DFT (LDA) gives Ta₃B₂Si in No. 164 (+1.6% uniaxial strain along [0001]) a volume of 13 A^3/atom.

DFT-PBE predicts that stannite copper manganese tin sulfide in No. 121 (-0.75% uniaxial strain along [100]) has a volume of 21 A^3/atom.

DFT-PBE gives PbSnS₂ in No. 166 a volume of 27 A^3/atom.

DFT-PBEsol predicts that In3AlGa2P6 in P31m has a volume of 23 A^3/atom.

optB88-vdW predicts that wurtzite magnesium telluride (-1.5% biaxial strain in the (0001) plane) has a volume of 34 A^3/atom. In experiments on unstrained MgTe (P63mc), the volume is 32.42 Å³/atom (diffraction).

DFT-r2SCAN gives GaB4N5 in R3m (+2% biaxial strain in the (10-10) plane) a volume of 7 A^3/atom.

SevenNet-l3i5 (machine-learned potential) predicts that GeSiO₄ in No. 5 (+1.2% uniaxial strain along [100]) has a volume of 16 A^3/atom.

DFT-PBE predicts that AlGa₂P₃ in No. 36 (Cmc21 order with 56% unlike pairs) has a volume of 21 A^3/atom.

vdW-DF-cx predicts that chromium sulfide bromide in No. 59 (at 6 GPa) has a volume of 19 A^3/atom.

GFN1-xTB (tight binding) predicts that B20 CoSi in P213 (+1% biaxial strain in the (111) plane) has a volume of 12 A^3/atom.

GFN1-xTB (tight binding) gives Sn2Si3Ge4C in P3m1 (at 8 GPa) a volume of 20 A^3/atom.

GFN1-xTB (tight binding) predicts that SnSiGe₂ in No. 8 (+2% biaxial strain in the (001) plane) has a volume of 26 A^3/atom.

PBE+U predicts that FeOsO4 in C2/m has a volume of 11 A^3/atom.

DFT-r2SCAN predicts that WBiLiO₆ in No. 74 has a volume of 16 A^3/atom.

PBE+D3(BJ) predicts that W3SnSe8 in Pmm2 has a volume of 21 A^3/atom.

DFT-PBE predicts that Zn₃CTe in No. 156 has a volume of 17 A^3/atom.

rev-vdW-DF2 gives Mo₂BiTlO₆ in No. 25 (+3% biaxial strain in the (100) plane) a volume of 14 A^3/atom.

SevenNet-0 (machine-learned potential) gives CoMnAs₄ in No. 10 a volume of 16 A^3/atom.

DFT (LDA) gives NbLa₃O₇ in No. 63 (-2.4% uniaxial strain along [100]) a volume of 14 A^3/atom. When unstrained NbLa3O7 (Cmcm) is measured, the volume is 15.01 Å³/atom (diffraction).

MACE-MPA-0+D3(BJ) (machine-learned potential) predicts that CO2 in P6222 has a volume of 9 A^3/atom. As measured, CO2 (Pa-3) has a volume of 14.82 Å³/atom (150 K, diffraction).

DFT-PBE gives cubic BaTiO3 in Pm-3m a volume of 13 A^3/atom. In the lab, it shows a volume of 12.86 Å³/atom (diffraction).

PET-OMat-S (machine-learned potential) gives trigonal tellurium (-0.8% uniaxial strain along [11-20]) (remark: doubtful: it relaxed to a cell whose proportions differ from the given one's by over 8%) a volume of 35 A^3/atom. Measurements on unstrained Te (P3221) find a volume of 33.77 Å³/atom (diffraction).

DFT-PBE predicts that Co₆PrEr in No. 160 has a volume of 15 A^3/atom.

GFN1-xTB (tight binding) predicts that Ge₅C₃ in No. 215 (-2% uniaxial strain along [001]) has a volume of 15 A^3/atom.